PBEsol run on Nd2CuO4 (neodymium cuprate) (I4/mmm), +0.75% (001) biaxial strain finished: density of states within about 0.2 eV of the Fermi level = 1.686 states/eV per atom, spin polarisation near the Fermi level = 95.38 %, largest spin moment on one atom = 2.754 μB, energy relative to the unstrained cell = 1.784 meV/atom, mean in-plane stress, positive in tension = 2.990 GPa [experimental value: unstrained Nd2CuO4 (I4/mmm): ordered moment = 1.3 μB (for Nd, 0.4 K, neutron diffraction)]
PBE+D3(BJ) run on CuSn3O4 (P4mm) finished: density of states within about 0.2 eV of the Fermi level = 0.220 states/eV per atom, spin polarisation near the Fermi level = -0.21 %, largest spin moment on one atom = 0.449 μB
PBEsol run on SrAl4 (I4/mmm), +1.6% biaxial strain in the (100) plane, other dimensions held finished: density of states within about 0.2 eV of the Fermi level = 0.272 states/eV per atom, energy relative to the unstrained cell = 4.454 meV/atom, mean in-plane stress, positive in tension = 2.055 GPa
PBE+D3+U run on CuSbCl2I2 (P3m1), at 1 gigapascals finished: density of states within about 0.2 eV of the Fermi level = 0.378 states/eV per atom